Computed values

SevenNet-l3i5 (machine-learned potential) run on Co2PtNiSi4 [Pm], -2.4% uniaxial strain along [010] finished: volume = 12.7 A^3/atom
optB88-vdW run on WMoSe2Te2 [P-6m2], -1.5% biaxial strain in the (0001) plane finished: volume = 23.7 A^3/atom
SevenNet-l3i5 (machine-learned potential) run on TiSi3O8 [P3m1] finished: volume = 19.0 A^3/atom
PET-MAD-S 1.6 (machine-learned potential) run on PbCdTe2 [#31] (remark: doubtful: it relaxed to a cell whose proportions differ from the given one's by over 8%) finished: volume = 36.1 A^3/atom
DFT (PBEsol) run on cubic double perovskite Sr2CrReO6, +1.2% (110) biaxial strain (remark: doubtful) finished: volume = 11.7 A^3/atom
DFT (PBE) run on Ge2Sb2Te5 [#8], +3% uniaxial deformation along [001] finished: volume = 32.8 A^3/atom
DFT-LDA run on B2NP [#12], at 1.5 GPa finished: volume = 11.4 A^3/atom
DFT (PBE) run on AgPbF6 [#2] finished: volume = 17.9 A^3/atom
DFT (PBEsol) run on Cs5RbCl6 [#164] finished: volume = 40.0 A^3/atom
MACE-MPA-0 (machine-learned potential) run on ordered W0.125Mo0.875 [#10] finished: volume = 15.7 A^3/atom
WC run on BaSrHfTiO6 [#216], -2.25% (001) biaxial strain finished: volume = 12.8 A^3/atom
DFT (PBEsol) run on WAg [#166] finished: volume = 16.0 A^3/atom
Stillinger-Weber (force field) run on Hg3S2Se [#44] finished: volume = 26.1 A^3/atom
MACE-MPA-0 (machine-learned potential) run on SrLaCuO4 [#107] finished: volume = 13.5 A^3/atom
MACE-MPA-0 (machine-learned potential) run on skutterudite CeRu4P12 finished: volume = 15.5 A^3/atom
PET-OMat-S (machine-learned potential) run on Ti3SnO8 [R-3] finished: volume = 10.2 A^3/atom
SevenNet-0 (machine-learned potential) run on LaTa3O9 [#12], -1.6% uniaxial deformation along [001] finished: volume = 14.4 A^3/atom [experiment: unstrained LaTa3O9 (Pnma): volume 12.11 Å³/atom (diffraction)]
r2SCAN+D3(BJ) run on LiOH [P4/nmm], +2% biaxial strain in the (001) plane (remark: doubtful: two programs disagree under rev-vdW-DF2) finished: volume = 8.3 A^3/atom [experiment: unstrained LiOH (P4/nmm): volume 9.08 Å³/atom (diffraction)]
PET-OMat-S (machine-learned potential) run on Ge2SiN4 [#122], -3.6% (001) biaxial strain finished: volume = 10.6 A^3/atom
SevenNet-l3i5 (machine-learned potential) run on Na3NbO8 [#121] finished: volume = 13.6 A^3/atom
DFT (PBEsol) run on NbTi3Si3Ge [#6], +1% uniaxial deformation along [100] finished: volume = 14.9 A^3/atom
DFT (PBEsol) run on CdZn3S3Se [Pm] finished: volume = 21.3 A^3/atom
rigid-ion Morse (force field) run on Ba2SrTi3O9 [#25], +1% uniaxial deformation along [100] (remark: doubtful) finished: volume = 12.6 A^3/atom
MACE-MPA-0 (machine-learned potential) run on TlIn3SbBi3 [#38], +3% (001) biaxial strain finished: volume = 31.5 A^3/atom
r2SCAN+rVV10 run on AlB5P6 [#38] finished: volume = 17.5 A^3/atom
non-SCC DFTB (tight binding) run on BN [#187] finished: volume = 7.7 A^3/atom [experiment: BN (F-43m): volume 5.91 Å³/atom (diffraction)]
PBE+D3(BJ) run on Cs2RbI3 [#139], -1.5% uniaxial deformation along [001] finished: volume = 54.0 A^3/atom
PBE+SOC run on Sr3SiS [#156], at 2 GPa finished: volume = 31.6 A^3/atom
AM05 run on body-centered cubic K finished: volume = 74.1 A^3/atom [experiment: volume 72.23 Å³/atom (78 K, diffraction)]
DFT (PBEsol) run on PdPtSi2 [#11], -1.5% uniaxial deformation along [010] finished: volume = 14.7 A^3/atom
PET-OMat-S (machine-learned potential) run on Cd3ZnTe2Se2 [#35], +1% (010) biaxial strain finished: volume = 31.7 A^3/atom
SevenNet-0 (machine-learned potential) run on Ga4P2AsSb [Amm2], -3% uniaxial strain along [100] finished: volume = 23.0 A^3/atom